DFT results

Task: estimate the r²SCAN+D3(BJ) result for thiourea (CH4N2S) phase VI (4 GPa).
Answer: volume 8.7 Å^3/atom

Task: estimate the DFT-LDA result for CsK2TlCl4 (P2/m) (+1.5% biaxial strain in the (010) plane, other dimensions held).
Answer: me* 0.64 m0

Q: What does DFT-LDA give for cubic CuNb (Pm-3m, #221) (remark: doubtful: it includes the strain energy of another functional's geometry)?
A: The enthalpy of formation is 0.20 eV atom⁻¹.

Q: What does hybrid DFT (HSE06) give for trigonal CdZn2SeTe2 (P3m1, #156) (uniaxial strain ε = +0.75% along [11-20])?
A: The calculated band gap is 1.01 eV.

Q: What does DFT-LDA give for FeCo2Ga (Fm-3m)?
A: The DOS near EF (about ±0.2 eV) is 0.485 states/eV per atom, the mean Fermi speed is 3.927 10⁵ m/s, the spin polarization ratio near the Fermi energy is -7.75 % and the maximum atom-resolved spin moment is 2.593 μB.

Q: What does DFT-LDA give for triclinic C20H10I8O4 (P-1, #2)?
A: The volume is 15.2 Å^3/atom.

Q: What does PET-OMat-S+D3(BJ) (machine-learned potential) give for triclinic C6H6BIO2 (P-1, #2) (1.5 GPa)?
A: The volume is 10.4 Å^3/atom.
In the lab, C6H6BIO2 (P-1) at ambient pressure shows a volume of 12.37 Å³/atom (193 K, diffraction).

Task: estimate the DFT (r2SCAN) result for orthorhombic CaAuIn (Pnma, #62) (4 GPa).
Answer: volume 22.7 Å^3/atom
When CaAuIn (Pnma) at ambient pressure is measured, the volume is 23.72 Å³/atom (diffraction).

Q: What does GLLB-SC give for monoclinic Si2C3 (C2/m, #12) (uniaxial strain ε = +2% along [100])?
A: The calculated lowest direct bandgap is 2.289 eV.

Q: What does hybrid DFT (HSE06) give for monoclinic Sr2Ca3Ni2 (C2/m, #12) (remark: without LO-TO splitting)?
A: The highest Γ-point phonon frequency is 185 cm-1.

Q: What does mBEEF give for Sn3Pb2Si3 (P3m1) (on the lattice of Sn3Ge2Si3)?
A: The DOS near EF (about ±0.2 eV) is 0.103 states/eV per atom.

Q: What does PET-MAD-S 1.6 (machine-learned potential) give for orthorhombic Sr4GaSi3 (Pmm2, #25) (uniaxial strain ε = -1% along [001])?
A: The volume is 28.4 Å^3/atom.

Q: What does DFT (PBEsol) give for tetragonal FeNiAu2 (P4mm, #99)?
A: The enthalpy of formation is 0.06 eV atom⁻¹.

Q: What does TPSSh give for K2GeBr6 (I4/m) (on the lattice of K2GeCl6)?
A: The calculated lowest direct bandgap is 1.361 eV.

Q: What does SevenNet-0 (machine-learned potential) give for tetragonal FePdAl2 (P4/mmm, #123)?
A: The elastic stiffness constant C44 is 79.57 GPa, the ν (Hill average) is 0.333, the polycrystalline P-wave velocity is 5.828 km/s, the polycrystalline transverse sound velocity is 2.918 km/s and the Debye temperature derived from elastic moduli is 414.8 K.

Task: estimate the DFT (r2SCAN) result for cubic SrMoS3 (Pm-3m, #221) (1.5 GPa).
Answer: a 4.729 angstrom, ρ_calc 4.394 g cm⁻³, mean nearest-neighbour distance 2.560 angstrom, shortest bond length from Mo to its first coordination sphere 2.364 angstrom, maximum first-shell Mo–neighbour separation r_max 2.364 angstrom and volume change -1.505 %

Task: estimate the DFT (PBEsol) result for trigonal PbMg2Cl6 (P-31m, #162) (strained +3.38% in shear between [1-100] and [11-20]).
Answer: calculated lowest direct bandgap 4.115 eV

Task: estimate the DFT-LDA result for SrGe2Te3 (Immm).
Answer: volume 28.6 Å^3/atom

Task: estimate the PBEsol+D3(BJ) result for trigonal Ba2SrS3 (P-3m1, #164).
Answer: volume 29.1 Å^3/atom

Task: estimate the DFT (PBEsol) result for orthorhombic In7Pb5 (Pmm2, #25) ((001) plane strained biaxially by +2.25%).
Answer: volume 27.9 Å^3/atom

Task: estimate the vdW-DF2 result for tetragonal Nb2Rh2GaBi (I-42d, #122) (remark: doubtful).
Answer: me* 0.24 m0

Q: What does hybrid DFT (HSE06) give for trigonal Pb5SnS3Te3 (P3m1, #156) (uniaxial strain ε = +1.2% along [0001])?
A: The volume is 30.1 Å^3/atom.

Task: estimate the SevenNet-l3i5 (machine-learned potential) result for tetragonal MoMn2Al5 (I4/mmm, #139).
Answer: volume 13.9 Å^3/atom

Q: What does DFT (PBEsol) give for tetragonal CrCo2PdN (P4/mmm, #123) (uniaxial strain ε = +2.4% along [001])?
A: The volume is 10.8 Å^3/atom.